Calculated properties

Compound & Symmetry & Case & Functional & Remark & Result & measured \\
\hline
Ag8Sn3 & C2/m & - & r²SCAN & - & bulk modulus K 85 GPa & - \\
HfTiVN$_4$ & Cmc2$_1$ & - & r²SCAN+SOC & - & electronic DOS in a window of about ±0.4 eV centered on the Fermi energy 0.286 states/eV per atom & - \\
ZnIn$_2$GeN$_4$ & I$\bar{4}$2m & - & vdW-DF2 & - & elastic stiffness constant C$_{44}$ 89.38 GPa; polycrystalline Poisson's ratio ν (Hill average) 0.267; longitudinal sound velocity v$_l$ (polycrystalline) 5.777 km s⁻¹; polycrystalline transverse sound velocity 3.256 km s⁻¹; Debye temperature from elastic constants 439.8 K & - \\
Ti$_2$V$_2$C$_3$N & R$\bar{3}$m & - & HSE06 & - & cell volume per atom 9.1 Å3/atom & - \\
Ge$_3$Si & P2$_1$/m & biaxial ε$_∥$ = -1%, (001) plane & PBEsol & - & energy relative to the unstrained structure 2.393 meV/atom; mean in-plane normal stress in the tension-positive convention -1.782 GPa & - \\
Mn$_2$Ni$_9$Sb & P4/mmm & - & SevenNet-0 (machine-learned potential) & without LO-TO splitting & top zone-centre optical mode 243 cm-1 & - \\
CoGaGe & P4/nmm & biaxial ε$_∥$ = +1.2%, (001) plane & rMS-RPBEl & - & net spin moment 0.20 Bohr magnetons per atom & - \\
cadmium(II) oxide (CdO) & Fm$\bar{3}$m & uniaxial strain ε = +2.25% along [001] & PET-OMAD-S (machine-learned potential) & without LO-TO splitting & top zone-centre optical mode 281 cm-1 & unstrained CdO (rocksalt, Fm-3m): highest zone-centre phonon 262 cm⁻¹ (infrared measurements) \\
W2VSnSe8 & P3m1 & - & rev-vdW-DF2 & - & cell volume per atom 21.9 Å3/atom & - \\
Pt$_6$ZnSb & P4/mmm & biaxial ε$_∥$ = +1.2%, (001) plane & PBEsol & - & electronic DOS in a window of about ±0.2 eV centered on the Fermi energy 0.546 states/eV per atom; energy relative to the unstrained structure 3.415 meV/atom; mean in-plane normal stress in the tension-positive convention 2.850 GPa & - \\
K2Li2TiSe4 & C222 & - & PBEsol & doubtful & CBM effective mass 1.43 m0 & - \\
GaAl$_4$N$_5$ & Imm2 & - & N12 & doubtful & harmonic mean of the directional hole effective masses 0.943 m0 & - \\
SrTiH$_4$ & R$\bar{3}$m & - & MACE-MPA-0 (machine-learned potential) & - & cell volume per atom 10.7 Å3/atom & - \\
LaY$_2$O$_4$ & Cmcm & biaxial ε$_∥$ = +0.75%, (001) plane & HSE06 & - & energy relative to the unstrained structure 1.383 meV/atom; mean in-plane normal stress in the tension-positive convention 2.073 GPa & - \\
Co4AsP3Se4 & Cm & on the lattice of Co4AsP3S4 & HSE06 & doubtful & calculated VBM–CBM gap 0.59 eV & - \\
Ti$_3$SbO$_2$ & P$\bar{3}$m1 & at a pressure of 6 GPa & HSE06 & - & cell volume per atom 12.2 Å3/atom & - \\
Y2Rh4In3 & P-3m1 & - & PBEsol & - & mass density 9.472 g cm⁻³; mean nearest-neighbour (NN) spacing 2.783 angstrom; unit-cell parameter a 4.634 angstrom; unit-cell parameter c 8.803 angstrom; Rh-site bond distance averaged over the first neighbor shell 2.922 angstrom & - \\
C40 TaSi2 & P6422 & +2% uniaxial strain along [11-20] & AM05 & - & electronic DOS in a window of about ±0.2 eV centered on the Fermi energy 0.356 states/eV per atom; energy relative to the unstrained structure 6.364 meV/atom; uniaxial stress (tension positive) 7.066 GPa & - \\
Hf2NbSnS8 & P2/m & - & rVV10 & - & bulk modulus K 39 GPa & - \\
Cs$_2$Li$_4$ReO$_6$ & P$\bar{3}$m1 & - & LDA+U & - & net spin moment 0.07 Bohr magnetons per atom & - \\
Hf2Nb3MoN6 & Amm2 & - & r²SCAN & - & electronic DOS in a window of about ±0.4 eV centered on the Fermi energy 0.326 states/eV per atom & - \\
Ba2ZnF6 & I4/mmm & -3% biaxial strain in the (110) plane & HSE06 & - & unit-cell parameter a 4.145 angstrom; unit-cell parameter c 15.72 angstrom; mass density 5.593 g cm⁻³; mean nearest-neighbour (NN) spacing 2.255 angstrom; distance from zinc to the closest atom in its first coordination shell 1.935 angstrom; longest Zn–neighbour distance in the first coordination sphere 2.073 angstrom & - \\
Mg$_3$Hg$_2$Se$_5$ & I$\bar{4}$m2 & - & r²SCAN & - & CBM effective mass 0.14 m0 & - \\
Cu$_3$AgGa$_2$Al$_2$Te$_8$ & C2 & - & HSE06 & - & distance from tellurium to the closest atom in its first coordination shell 2.577 angstrom; longest Te–neighbour distance in the first coordination sphere 2.744 angstrom & - \\